DFT results

In experiments on SiO2 (P3221), the volume is 12.56 Å³/atom (298 K, diffraction). Calculations on SiO2 (space group P6322, no. 182) with PET-OMat-S (machine-learned potential) yield an average volume per atom of 16.2 A^3/atom.
Calculations on Sr2LiAgIn4Si2 (space group Amm2) with PBEsol yield an average volume per atom of 23.3 A^3/atom.
As measured, unstrained MnS2 (Pa-3) has a volume of 18.76 Å³/atom (diffraction). With LDA, we obtain for MnS2 (space group P-3m1, no. 164) (+3.6% biaxial strain in the (0001) plane) an average volume per atom of 15.6 A^3/atom.
With r2SCAN, we obtain for Cu2CdMgO4 (space group Cmmm, no. 65) an average volume per atom of 10.2 A^3/atom.
Calculations on InAlPt2Ta2 (space group P-4m2, no. 115) with PBEsol yield an average volume per atom of 18.9 A^3/atom.
With LDA, we obtain for Pb2MgHgS4 (space group Pmm2) an average volume per atom of 21.8 A^3/atom.
Calculations on ZnCr4Mo (space group F-43m, no. 216) with HSE06 yield an average volume per atom of 12.4 A^3/atom.
With PBEsol, we obtain for Sc2Hf5ZrN8 (space group I4/mmm) (-1% biaxial strain in the (110) plane) an average volume per atom of 11.1 A^3/atom.
Calculations on Sn2CoNiPd4 (space group Pmmm, no. 47) with PBEsol yield an average volume per atom of 14.7 A^3/atom.
Calculations on Ti3SnPb2O9 (space group Cmmm, no. 65) with r2SCAN yield an average volume per atom of 12.2 A^3/atom.
With PBEsol, we obtain for NbZr4C5 (space group I4/m, no. 87) an average volume per atom of 12.3 A^3/atom.
In experiments on CO2 (Pa-3) at ambient pressure, the volume is 14.82 Å³/atom (150 K, diffraction). With rVV10, we obtain for CO2 (space group R-3c, no. 167) (at 4 GPa) an average volume per atom of 11.5 A^3/atom.
With MACE-MPA-0+D3(BJ) (machine-learned potential), we obtain for CuGe2O5 (space group P-1, no. 2) an average volume per atom of 10.6 A^3/atom.
With PBEsol, we obtain for OsBaF6 (space group R-3m, no. 166) (at 2.5 GPa) an average volume per atom of 14.0 A^3/atom.
In the lab, unstrained ZrTe (P-6m2) shows a volume of 23.68 Å³/atom (diffraction). With r2SCAN, we obtain for WC-type ZrTe (-1.5% uniaxial strain along [1-100]) an average volume per atom of 24.1 A^3/atom.
Calculations on BaSrGeAs2 (space group P21) with r2SCAN yield an average volume per atom of 30.0 A^3/atom.